Calculated properties

BrI<sub>4</sub>Ta (C2/c) | r2SCAN+D4 | volume per atom 41.5 Å^3/atom
N<sub>3</sub>NaNi<sub>2</sub>Sr<sub>2</sub> (I4/mmm) | DFT (r2SCAN) | net spin moment 0.00 μB/atom
BaCoMnP<sub>2</sub> (P4/mmm) | DFT (r2SCAN) | calculated energy gap 0.00 eV
Na3Pd6Tl2 (Pmm2) | DFT (r2SCAN) | formation enthalpy -0.12 eV atom⁻¹
Al<sub>3</sub>AsO<sub>6</sub> (R-3) | r2SCAN+rVV10 | Debye-averaged speed of sound 3.11 km s⁻¹ | longitudinal sound velocity along the fastest direction 9.37 km s⁻¹ | lowest elastic wave velocity along any direction 1.94 km s⁻¹ | polycrystalline acoustic impedance 24.2 MRayl | minimum lattice thermal conductivity at room temperature (Cahill model) 1.27 W/m-K
AcClS (Pnma) | DFT (r2SCAN) | r2SCAN high-frequency relative permittivity 4.60
Ge<sub>2</sub>Li<sub>6</sub>Zn (P3m1) | DFT (r2SCAN) | volume per atom 14.7 Å^3/atom
Hf<sub>2</sub>LaO<sub>6</sub>Rb (I-42m) | hybrid DFT (HSE06) | calculated energy gap 5.53 eV
CdInNa (P-6m2) | DFT (r2SCAN) | formation enthalpy -0.18 eV atom⁻¹
CuO<sub>3</sub>Si (Pmma) | r2SCAN+rVV10 | energy of antiparallel relative to parallel spins with identical cell and atomic positions -2.4 meV per magnetic atom | change in E<sub>AFM</sub> − E<sub>FM</sub> per 1% volume expansion 0.00 meV per magnetic atom | local moment size ratio m<sub>FM</sub>/m<sub>AFM</sub> 1.00 | excess volume ΔV/V of the FM configuration over the antiparallel configuration 0.00 %
CdThF6 (P21/m) | hybrid DFT (HSE06) | calculated smallest direct gap 7.55 eV
AgFe<sub>2</sub>O<sub>4</sub> (P2/m) | DFT (r2SCAN) | formation enthalpy -1.13 eV atom⁻¹
Cs2LiScCl6 (R-3m) | r2SCAN+rVV10 | shear elastic modulus 14 GPa | Young's modulus 36 GPa
AlAs<sub>2</sub>LiMn (P-4m2) | r2SCAN linear response, Monte Carlo | Néel temperature from linear-response theory 452 K
MgIn2F4 (I4/mmm) | DFT (r2SCAN) | net spin moment 0.00 μB/atom
Cs<sub>2</sub>F<sub>6</sub>Mo (P-3m1) | DFT-PBE | volume per atom 20.5 Å^3/atom
ZnBeGa2Te5 (P1), no spin | DFT (r2SCAN) | formation enthalpy -0.45 eV atom⁻¹
MnO2 (C2/m) | r2SCAN+U | mass density 3.22 g cm⁻³ | energy above the convex hull of competing phases 51 meV per atom [experimental value: MnO2 (pyrolusite, P42/mnm): density 5.03 g/cm³ (298 K)]
Gd<sub>2</sub>IrRh<sub>3</sub> (R-3m) | DFT (r2SCAN) | bulk modulus 175 GPa
Co<sub>3</sub>Th<sub>7</sub> (P6<sub>3</sub>mc) | DFT (r2SCAN) | formation enthalpy -0.14 eV atom⁻¹
HgMg<sub>4</sub>S<sub>5</sub> (C2/m) | r2SCAN+rVV10 | mass density 4.03 g cm⁻³ | E<sub>coh</sub> 3.71 eV atom⁻¹
Br<sub>11</sub>CsNb<sub>4</sub> (Pmma) | r2SCAN+rVV10 | mass density 5.30 g cm⁻³ | energy above the convex hull of competing phases -6 meV per atom | E<sub>coh</sub> 3.99 eV atom⁻¹
AlBeMnNi (F-43m) | DFT (r2SCAN) | mass density 5.40 g cm⁻³ | E<sub>coh</sub> 4.15 eV atom⁻¹ | Fermi-level density of states 0.24 per eV per atom
Ag<sub>3</sub>BaFS<sub>2</sub> (P-6m2) | DFT (r2SCAN) | mass density 5.85 g cm⁻³ | energy above the convex hull of competing phases 31 meV per atom | E<sub>coh</sub> 3.81 eV atom⁻¹
BaFe<sub>4</sub>S<sub>7</sub> (Cm) | DFT (r2SCAN) | calculated energy gap 0.84 eV
I<sub>6</sub>K<sub>3</sub>Lu (C2) | r2SCAN+rVV10 | volume per atom 45.5 Å^3/atom
Sr(OH)2 (Pnma) | r2SCAN+rVV10 | mass density 3.55 g cm⁻³ | energy above the convex hull of competing phases -55 meV per atom | E<sub>coh</sub> 4.48 eV atom⁻¹
F<sub>8</sub>Li<sub>2</sub>U (I4/mmm) | DFT (r2SCAN) | mass density 4.97 g cm⁻³ | E<sub>coh</sub> 4.74 eV atom⁻¹
Nb<sub>2</sub>O<sub>6</sub>Sr (P6<sub>3</sub>/m) | hybrid DFT (HSE06) | calculated energy gap 5.42 eV [experimental value: Nb2O6Sr (P21/c): band gap 4.18 eV (powder, UV-vis diffuse reflectance absorption edge)]
CuRe<sub>3</sub>Ti<sub>4</sub> (Im-3m) | DFT (r2SCAN) | shear elastic modulus 76.3 GPa | Young's modulus 205 GPa
bcc Cr | DFT-PBE | mass density 7.34 g cm⁻³ | energy above the convex hull of competing phases 0 meV per atom | E<sub>coh</sub> 4.12 eV atom⁻¹ | Fermi-level density of states 0.31 per eV per atom [experimental value: density 7.19 g/cm³ (bcc, 293 K), cohesive energy 95 kcal/mol, or 4.12 eV per atom (298 K)]
Tl2PdSnSe4 (I4/mcm) | r2SCAN+rVV10 | formation enthalpy -0.45 eV atom⁻¹